First-principles data

cubic CeO2, +0.5% (111) biaxial strain by LDA (VWN) → calculated direct band gap 1.992 eV [experiment: unstrained CeO2 (fluorite, Fm-3m): smallest direct gap = 3.37 eV (powder, diffuse reflectance)]
NaGaGeO4 (space group I-4) by GW (G0W0@HSE06) → calculated direct band gap 6.793 eV
ordered Mg0.25Hg0.5Zn0.25Te (space group R3m) by WC → calculated direct band gap 0.152 eV
B5N2P2As (space group I-4m2), uniaxial strain ε = -2% along [001] by r2SCAN50 → calculated direct band gap 3.409 eV